Simulation summary

We ran r2SCAN on AlMnY in Pnma and found that its V/N is 21.4 A^3/atom.

We ran r2SCAN on Ca₂Ga₃Ni₄Si in P-4m2 and found that its V/N is 16.0 A^3/atom.

When Ba7CuFe6F34 in C2/m is calculated with r2SCAN+U, the V/N is 15.2 A^3/atom. When Ba7CuFe6F34 (C2/m) is measured, the volume is 15.11 Å³/atom (diffraction).

We ran r2SCAN on HfTiZn in I4mm and found that its V/N is 17.8 A^3/atom.

We ran r2SCAN on Y3MgRhIr2Sn2 in Amm2 and found that its V/N is 21.0 A^3/atom.

When Nb₄TaTi in C2/m is calculated with r2SCAN, the V/N is 17.8 A^3/atom.

We ran r2SCAN on BiSi₂Ti₅ in I4/mcm and found that its V/N is 16.9 A^3/atom.

We ran r2SCAN on In₃PtRhTi₃ in P-6 and found that its V/N is 17.8 A^3/atom.

When PdSc₃Zn₈ in R3m is calculated with r2SCAN, the V/N is 15.8 A^3/atom.

We ran r2SCAN+U on K2UO2(C2O4)(SO4)·3H2O in P-1 and found that its V/N is 12.8 A^3/atom. Measurements on it find a volume of 12.84 Å³/atom (diffraction).

When Cl₆GaRb₃ in Cmc2₁ is calculated with r2SCAN+rVV10, the V/N is 32.0 A^3/atom.

We ran r2SCAN+rVV10 on Cl₅NbOTl₂ in I4mm and found that its V/N is 25.3 A^3/atom.